Q: What does PBEsol give for Ag2ScGaSSe3 in P1?
A: The V/N is 24.5 Å^3/atom.

Task: estimate the PBEsol result for tetragonal Ba2AgAsO6 in I4/m, tetragonal.
Answer: m_h* (harmonic average over directions) 2.667 m₀, shear modulus (VRH average) 37.44 GPa, Hill Young's modulus E_H 101.2 GPa, elastic tensor component C11 218.6 GPa and elastic tensor component C12 77.43 GPa

Task: estimate the r2SCAN result for InGa3As2N2 in Pm.
Answer: V/N 17.5 Å^3/atom

Task: estimate the HISS result for rhombohedral LuScAsTe in R3m, rhombohedral.
Answer: theoretical energy band gap 0.00 eV

Task: estimate the PET-MAD-S 1.6 (machine-learned potential) result for orthorhombic SrSnO3 in Imma, orthorhombic (sheared by +0.75% between the [010] and [100] axes).
Answer: elastic strain energy 0.051 meV/atom and τ_shear 0.236 GPa

Task: estimate the vdW-DF-cx result for LiLuAg in P-62m (remark: doubtful: it includes the strain energy of another functional's geometry).
Answer: enthalpy of formation -0.14 eV atom⁻¹

Task: estimate the PBEsol+DMFT result for V2CP MAX phase in P6_3/mmc, hexagonal.
Answer: long-time d-shell moment in the paramagnet (maximum over sites) 0.104 μ_B, largest instantaneous d-shell magnetic moment 1.762 μ_B and ratio of the quasiparticle effective mass to the band mass 1.185

Q: What does PET-MAD-S 1.6+D3(BJ) (machine-learned potential) give for stannite-type Cu2HgSiTe4?
A: The wavenumber of the lowest-lying optical phonon at the Brillouin zone centre (negative if imaginary) is 39.26 cm-1.

Q: What does HSE06 give for cubic LiVPtZn in F-43m, cubic?
A: The theoretical direct gap E_g,dir is 0.823 eV.

Task: estimate the HSE06+D3(BJ) result for 4Hb-TaS2 ((0001) biaxial strain, ε = +1%) (remark: without LO-TO splitting).
Answer: highest Γ-point phonon frequency 414 cm-1
In experiments on unstrained TaS2 (2H, P63/mmc), the highest zone-centre phonon is 404 cm⁻¹ (single crystal, 300 K, Raman spectroscopy).

Task: estimate the HSE06 result for tetragonal HfPd2Ag in I4/mmm, tetragonal.
Answer: density of states within about 0.2 eV of the Fermi energy 0.307 states/eV per atom and average Fermi velocity 6.653 10⁵ m/s

Q: What does PBEsol give for monoclinic RbNaZnS2 in C2/c, monoclinic?
A: The ε_s is 10.3.